Simulation summary

With rSCAN, we obtain for PtNi2PdGe2Si2 (space group Pm) a volume of 14.1 Å³/atom.
With MACE-MPA-0 (machine-learned potential), we obtain for monoclinic B<sub>5</sub>N<sub>2</sub>P<sub>2</sub>As (space group Cm) a volume of 9.8 Å³/atom.
Calculations on tetragonal niobium arsenide (NbAs) (space group I4<sub>1</sub>md) (+2% biaxial strain in the (001) plane) with PET-OMAD-S (machine-learned potential) yield a volume of 17.5 Å³/atom. In experiments on unstrained NbAs (I41md), the volume is 17.39 Å³/atom (diffraction).
Calculations on CrN (space group I4/mmm) with MACE-MPA-0 (machine-learned potential) yield a volume of 8.7 Å³/atom. As measured, CrN (Fm-3m) has a volume of 8.92 Å³/atom (diffraction).
With SevenNet-0 (machine-learned potential), we obtain for HfZr2Ti2N5 (space group I4/mmm) (-2.4% biaxial strain in the (110) plane) a volume of 10.8 Å³/atom.
With DFT-PBEsol, we obtain for sinoite (disilicon dinitride oxide) a volume of 12.1 Å³/atom. Measurements on it find a volume of 11.81 Å³/atom (diffraction).
With GFN1-xTB (tight binding), we obtain for B2NAs (space group Amm2) (remark: doubtful: it relaxed to a cell whose proportions differ from the given one's by over 8%) a volume of 11.6 Å³/atom.
Calculations on Pb2Sn2S3Se (space group Pm) with MACE-MPA-0 (machine-learned potential) yield a volume of 27.2 Å³/atom.